{"formula": "InAl3PAs3", "sg": "Pmm2", "case": "uniaxial strain ∥ [010]: -1%", "xc": "DD-r²SCANH", "computed energy gap [eV]": 2.08}
{"formula": "RbCaSbCl6", "sg": "P312", "xc": "HISS+SOC", "lowest zone-centre optic mode frequency (negative when imaginary) [cm-1]": 31.49}
{"formula": "NbTi", "sg": "Cmmm", "xc": "HSE06 hybrid DFT", "computed energy gap [eV]": 0.00}
{"formula": "BaHfBi2", "sg": "R-3m", "case": "-1% isotropic strain within the (0001) plane", "xc": "GGA-PBEsol", "density of states N(E) averaged over approximately E_F ± 0.2 eV [states/eV per atom]": 0.250, "average Fermi velocity [10⁵ m/s]": 6.137, "strain energy [meV atom⁻¹]": 1.306, "average in-plane stress (tensile positive) [GPa]": -0.649}
{"formula": "ScCu2GaO4", "sg": "P-3m1", "case": "at 4 GPa", "xc": "r2SCAN meta-GGA", "cell volume per atom [Å³/atom]": 11.6}
{"formula": "TiMoCu2", "sg": "Imm2", "case": "in the unit cell of TiMoAl2", "xc": "r2SCAN meta-GGA", "average nearest-neighbor distance ⟨d_NN⟩ [Å]": 2.671, "⟨d_NN⟩ (Cu site, 12-fold coordination) [Å]": 2.817}
{"formula": "Mg2V2O7", "sg": "C2/m", "xc": "GGA-PBEsol", "static dielectric constant": 47.0, "measured": "Mg2V2O7 (P-1): static permittivity 10.5 (polycrystal, microwave dielectric measurement)"}
{"formula": "Rb2TeO3", "sg": "P321", "case": "+0.75% isotropic strain within the (0001) plane", "xc": "HISS", "cell volume per atom [Å³/atom]": 23.2, "measured": "unstrained Rb2TeO3 (C2/m): volume 22.73 Å³/atom (diffraction)"}
{"formula": "Sr4Ir4AlCdSi2", "sg": "I4mm", "xc": "GGA-PBEsol", "cell volume per atom [Å³/atom]": 23.3}
{"formula": "GaAlSeS", "sg": "P3m1", "case": "-3% biaxial strain in the (0001) plane, other dimensions held", "xc": "r²SCAN+D3(BJ)", "average nearest-neighbor distance ⟨d_NN⟩ [Å]": 2.351, "shortest Se nearest-neighbour distance [Å]": 2.407, "distance from selenium to the furthest atom in its first coordination sphere [Å]": 2.407}
{"formula": "MgZn2S2Te", "sg": "Imm2", "xc": "MVS", "computed lowest direct bandgap [eV]": 2.431}
{"formula": "TaVSi2Sb2", "sg": "P4mm", "xc": "GGA-PBEsol", "lowest zone-centre optic mode frequency (negative when imaginary) [cm-1]": 112.5}